- ScAg2 in I4/mmm: PET-OMAD-S (machine-learned potential) shear modulus (Hill average) 38.66 GPa, Young's modulus (Hill average) 102.5 GPa, elastic constant C11 118.1 GPa, elastic constant C12 101.2 GPa, elastic constant C13 67.48 GPa, elastic constant C33 176.2 GPa
- rock-salt PbSe in Fm$\bar{3}$m: PET-OMAD-S (machine-learned potential) shear modulus (Hill average) 21.63 GPa, Young's modulus (Hill average) 56.37 GPa, elastic constant C11 123.6 GPa, elastic constant C12 9.79 GPa, elastic constant C44 9.78 GPa, highest zone-centre vibration of the computed cell 74.31 cm⁻¹; vs measured: shear modulus 25.3 GPa (300 K, ultrasonic pulse-echo), Young's modulus 65.2 GPa (300 K, ultrasonic pulse-echo), C11 123.7 GPa (300 K), C12 19.3 GPa (300 K), C44 15.9 GPa (rock salt, 298 K)
- ordered Ta$_{0.5}$Nb$_{0.5}$C in P4/nmm, superlattice, 2/2 stacking: MACE-MPA-0 (machine-learned potential) shear modulus (Hill average) 197.0 GPa, Young's modulus (Hill average) 498.7 GPa, Poisson's ratio (Hill average) 0.266, longitudinal speed of sound in a polycrystal 7.519 km/s, transverse speed of sound in a polycrystal 4.246 km/s, elastic Debye temperature 626.3 K
- MgGeN2 in R3m, +1.2% biaxial strain in the (0001) plane: PBEsol shear modulus (Hill average) 68.43 GPa, Young's modulus (Hill average) 174.1 GPa, elastic constant C11 239.1 GPa, elastic constant C12 82.71 GPa, elastic constant C13 54.61 GPa, elastic constant C33 284.3 GPa